First-principles data

| crystal | symmetry | case | method | remark | result | lab value |
|---|---|---|---|---|---|---|
| ytterbium manganese antimonide (YbMnSb₂) | P4/nmm | - | HISS | - | maximum local spin moment 4.237 μB | YbMnSb2 (orthorhombic Pnma): ordered moment 3.17 μB (single crystal, for Mn, single-crystal neutron diffraction) |
| BaNi₄Au₈ intermetallic | I4/mmm | neutral antisite Ni on the Au sublattice (Ni_Au) (14-fold site), supercell size: 26 atoms, reference: pure elements | hybrid DFT (HSE06) | doubtful: it includes the strain energy of another functional's geometry | defect formation energy 0.91 eV | - |